Simulation summary

LaSO (Cmce), (110) surface, 13.4 Å film by r2SCAN -> CBM depth below vacuum 1.60 eV
(1 1 0)-oriented zinc-blende AlAs surface, d_slab = 10.1 Å by PBEsol -> theoretical minimum direct band gap 1.226 eV [observed: bulk AlAs (F-43m): smallest direct gap 3.02 eV (300 K)]
WMo3S8 (Pmm2, #25), In_Mo (site 3 of 3), 1-in-6 replacement by PBE+D3(BJ) -> lattice parameter along the a axis 3.224 angstrom, unit-cell parameter b 11.94 angstrom, unit-cell edge length c 5.585 angstrom, average distance from the impurity site to the 6 nearest atoms 2.541 angstrom, ΔV_atom/V_atom 3.525 %
Ga2Al3Sb4As (Cm, #8), Al_i[0], periodic cell with 30 atoms by PBE -> greatest distance moved by any host atom 2.623 angstrom
rhombohedral WS2, freestanding sheet, 3 ML by r2SCAN+D3(BJ) (remark: doubtful) -> ionization potential (IP) 5.37 eV [observed: WS2 (R3m): ionisation energy 5.74 eV (film, 1 layer)]
(11-20)-oriented ScInGaN3 surface (P3m1, #156), d_slab = 9.5 Å by PBE (remark: doubtful: it includes the strain energy of another functional's geometry) -> E_surf 1.67 J m-2
TiMo3C4 (P-6m2, #187) by AM05 -> density of electronic states g(E) within roughly 0.4 eV on either side of the Fermi level 0.648 states/eV per atom, maximum local spin moment 0.000 μ_B
MoSSe (Cm, #8), freestanding sheet, 1-layer by PBE+D3(BJ) -> theoretical band gap 1.65 eV [observed: MoSSe (P3m1): optical gap 1.68 eV (film, 1 layer, photoluminescence)]